First-principles data

| crystal | symmetry | system | method | remark | result | measured |
|---|---|---|---|---|---|---|
| BaHSI | P63mc | - | PBEsol | doubtful | hole effective mass m$_h$* harmonically averaged over directions 2.614 m_0 | - |
| MgAg$_2$SiSe$_4$ | I$\bar{4}$2m | -3% [001] uniaxial strain | r2SCAN | without LO-TO splitting | highest Γ-point phonon frequency 406 cm⁻¹ | - |
| NdInO | P4/nmm | - | r2SCAN | - | calculated energy gap 0.00 eV | - |
| ordered Sn$_{0.4}$Ge$_{0.6}$ | Imm2 | - | PBEsol | - | DOS within ~0.4 eV of E$_F$ 0.116 states/eV per atom; Hill shear modulus 30.40 GPa; E$_{VRH}$ 76.80 GPa; largest normal-mode wavenumber at the simulation cell's Brillouin-zone center 247.3 cm⁻¹; Poisson's ratio (Hill) 0.263; estimated Vickers hardness (empirical correlation) 4.591 GPa | - |
| ordered Cs$_{0.5}$K$_{1.5}$Te | P$\bar{4}$m2 | at the lattice parameters of CsK$_3$Se$_2$ | HSE06 | - | calculated energy gap 2.90 eV | - |
| KAl$_2$NbO$_6$ | C2/m | - | LDA | doubtful: it includes the strain energy of another functional's geometry | formation enthalpy -2.92 eV atom⁻¹ | - |
| AlPSe$_4$ | I$\bar{4}$ | at the lattice parameters of AlPS$_4$ | r2SCAN | - | average nearest-neighbor distance 2.225 Å; average nearest-neighbor distance at the 2-coordinate Se site 2.283 Å | - |
| Ba2AuO2F | R-3m | - | PET-OMAD-S (machine-learned potential) | - | lowest optical phonon frequency at Γ (imaginary shown as negative) 44.44 cm⁻¹ | - |
| Sc$_2$NO | R$\bar{3}$m | - | r2SCAN | - | bulk resistivity × MFP, basal plane 10.05 10⁻¹⁶ Ω m²; (ρλ)_c 13.34 10⁻¹⁶ Ω m² | - |
| VMoAs$_2$ | P$\bar{3}$m1 | at the lattice parameters of VMoP$_2$ | r2SCAN | - | average nearest-neighbor distance 2.399 Å; average nearest-neighbor distance at the 6-coordinate As site 2.422 Å | - |
| Hf3TaS6Se2 | C2/m | - | HSE06+D3(BJ) | - | mean atomic volume 20.8 A^3/atom | - |
| Cu$_3$TaS$_2$Te$_2$ | Cmm2 | +1.5% [010] uniaxial strain | r2SCAN | - | lowest optical phonon frequency at Γ (imaginary shown as negative) 69.26 cm⁻¹; orientationally averaged electronic relative permittivity ε$_r$,∞ 7.150; direction-averaged n(0) 2.674 | - |
| InMnGaF6 | P312 | +3% biaxial strain in the (0001) plane | r2SCAN | doubtful: two programs disagree under PBEsol | calculated energy gap 3.16 eV | - |
| NbNiCuAl | F$\bar{4}$3m | - | PBEsol | - | bulk modulus B 184 GPa | - |
| NbIrP | P-62m | on the lattice of ZrIrP | PBEsol | doubtful | intrinsic resistivity at 300 K 177.7 μΩ·cm | - |
| Ba-I | - | +3% biaxial strain in (001), no Poisson relaxation | r²SCAN+D3(BJ)-ATM | - | DOS within ~0.2 eV of E$_F$ 1.285 states/eV per atom; average band velocity magnitude at E$_F$ 3.751 10⁵ m/s; intraband plasma frequency ω$_p$ (isotropic average) 2.766 eV; in-plane Drude plasma frequency 2.785 eV; c-axis Drude plasma frequency 2.728 eV; orientationally averaged ρλ figure of merit 27.27 10⁻¹⁶ Ω m² | - |
| B$_3$NP$_2$ | Imm2 | +3% [010] uniaxial strain | LDA | - | E$_{strained}$ − E$_{unstrained}$ 12.20 meV atom⁻¹; uniaxial stress (tension positive) 13.57 GPa | - |
| La$_2$RuZn$_3$ | R$\bar{3}$m | - | r2SCAN | - | ab-plane electron-phonon resistivity at 300 K 77.37 μΩ·cm; ρ$_{ph}$(300 K) along c 116.8 μΩ·cm; λ 1.571; electron mean free path at 300 K 1.592 nm | - |
| RbTlSiSe$_3$ | P1 | - | r2SCAN | - | crystal density 4.783 g/cm^3; average nearest-neighbor distance 2.590 Å; lattice parameter a 7.121 Å; lattice parameter b 7.271 Å; c-axis lattice parameter 8.902 Å; mean Tl–neighbor distance (8 nearest neighbors) 3.580 Å | - |
| PtCuAl | Ama2 | - | PBEsol | - | bulk modulus B 186 GPa | - |
| MnCoNi$_4$ | Pmm2 | at 10 GPa | HSE06 | doubtful: the cell isn't fully relaxed | DOS within ~0.2 eV of E$_F$ 0.314 states/eV per atom; spin polarization near E$_F$ -32.01 %; largest local magnetic moment (spin contribution) 3.923 μB | - |
| Na$_3$Sr$_2$CaAsSb$_2$ | Amm2 | - | PBEsol | - | bulk modulus B 34 GPa | - |
| SiO$_2$ | Cc | -0.8% biaxial strain parallel to (010) | HISS | - | calculated minimum vertical band gap 8.569 eV | unstrained SiO2 (P42/mnm): optical gap = 8.75 eV (single crystal, 290 K, optical absorption threshold) |
| ordered Sc$_{0.5}$Al$_{0.5}$N | Pmmm | - | PBEsol | - | Debye temperature (elastic) 975.6 K | - |
| ordered Cs$_{1.5}$Rb$_{0.5}$Te | P$\bar{4}$m2 | -1.5% biaxial strain parallel to (001) | HSE06 | - | mean atomic volume 57.0 A^3/atom | - |
| Si5Ge3 | P1 | - | HSE06 | - | ΔH$_{mix}$ from the Ia$\bar{3}$ end members Si and Ge 16.25 meV atom⁻¹ | - |
| ZrTiZn4 | F-43m | - | r2SCAN | - | lattice parameter a 7.222 Å; crystal density 7.064 g/cm^3; average nearest-neighbor distance 2.698 Å | - |
| rhombohedral RbLi2As | R-3m, rhombohedral | - | LDA | - | calculated minimum vertical band gap 0.318 eV | - |
| KMgCuS$_2$ | P2/c | at 3 GPa | PBEsol | without LO-TO splitting | highest Γ-point phonon frequency 431 cm⁻¹ | - |
| Ti$_2$IrAg | P4/mmm | - | HSE06 | - | Debye temperature (elastic) 341.1 K | - |
| ordered In$_{0.5}$Ga$_{0.5}$Te$_{0.25}$Se$_{0.5}$S$_{0.25}$ | Cm | - | optPBE-vdW | - | formation enthalpy -0.50 eV atom⁻¹ | - |
| Si7C | Amm2 | +1.12% shear strain between [100] and [001] | PBEsol | - | lowest optical phonon frequency at Γ (imaginary shown as negative) 83.01 cm⁻¹ | - |